First-principles data

- tetragonal Pb₂STe (I4̄2d): DD-r²SCANH calculated lowest direct bandgap 1.308 eV
- rock salt magnesium selenide, -2.25% uniaxial strain along [111], other dimensions held: r2SCAN calculated lowest direct bandgap 3.449 eV; vs expt.: unstrained MgSe (zincblende, F-43m): band gap 4.0 eV
- tetragonal AgGeInO₄ (I4̄): GW (G₀W₀@r²SCAN) calculated lowest direct bandgap 2.707 eV
- rhombohedral Cl₂HLa (R3m): LDA calculated lowest direct bandgap 4.139 eV
- Sr2TiGeO6 (C2/m), on the lattice of Sr2TiSnO6: HISS calculated lowest direct bandgap 4.812 eV
- zinc blende beryllium telluride: GLLB-SC calculated lowest direct bandgap 4.930 eV; vs expt.: smallest direct gap 4.2 eV
- monoclinic Pb₄STe₃ (C2/m): PBEsol calculated lowest direct bandgap 0.563 eV
- Mg2AsP7 (P1), -2% biaxial strain in the (001) plane: r²SCAN+D3(BJ) calculated lowest direct bandgap 0.684 eV
- Mg2FeH6 (Fm-3m): GW (G₀W₀@PBE) calculated lowest direct bandgap 2.949 eV
- triclinic magnesium mercury indium fluoride MgHgIn₂F₁₀ (P1̄): HSE06 calculated lowest direct bandgap 4.491 eV
- Nb2O5 (Fdd2): DD-r²SCANH calculated lowest direct bandgap 7.852 eV; vs expt.: Nb2O5 (orthorhombic T-phase, Pbam): band gap 3.42 eV (powder, UV-vis spectroscopy)
- BiGaSb2S6 (R3m): M08-HX calculated lowest direct bandgap 3.102 eV
- tetragonal Ac₃BrO₄ (P4/mmm): HISS calculated lowest direct bandgap 4.329 eV
- rhombohedral AlGeP (R3m): RS-DDH calculated lowest direct bandgap 1.611 eV
- tetragonal cesium rubidium sulfide CsRb₃S₂ (P4̄m2): HSEsol calculated lowest direct bandgap 2.895 eV, directionally averaged hole effective mass (harmonic mean) 2.033 m_e, GH 7.54 GPa, aggregate Young's modulus Y (VRH) 19.83 GPa, c11 27.55 GPa, c12 14.79 GPa
- BaCa3Te4 (P4/mmm): CAM-B3LYP+SOC calculated lowest direct bandgap 4.578 eV, GH 22.91 GPa, aggregate Young's modulus Y (VRH) 56.63 GPa, c11 63.99 GPa, c12 28.04 GPa, c13 14.50 GPa
- tetragonal ClILi₂ (I4̄2d), +1.5% biaxial strain in the (001) plane: HSE06 calculated lowest direct bandgap 5.463 eV
- rhombohedral gallium aluminum nitride Ga₂Al₃N₅ (R3m), at 6 GPa: revPBE0 calculated lowest direct bandgap 5.184 eV; vs expt.: Al0.6Ga0.4N (alloy, wurtzite, P63mc): band gap 4.72 eV (film, 295 K, optical transmission)
- tetragonal Li₅PSe (P4/mmm), on the lattice of Li5PS: HSE06 calculated lowest direct bandgap 2.832 eV
- orthorhombic barium magnesium oxide Ba₃MgO₄ (Cmmm): HSE06 calculated lowest direct bandgap 3.155 eV
- tetragonal rubidium sodium zinc oxide RbNaZnO₂ (I4mm): evGW0@r²SCAN calculated lowest direct bandgap 4.115 eV
- monoclinic Cd₂Pb₂SSeTe₂ (Pm): HSE06 calculated lowest direct bandgap 0.815 eV
- cubic Cs₃FO₄S (P4̄3m): HSE06 calculated lowest direct bandgap 6.155 eV
- NaCd2ScSe3S (Cm): r²SCANh calculated lowest direct bandgap 3.072 eV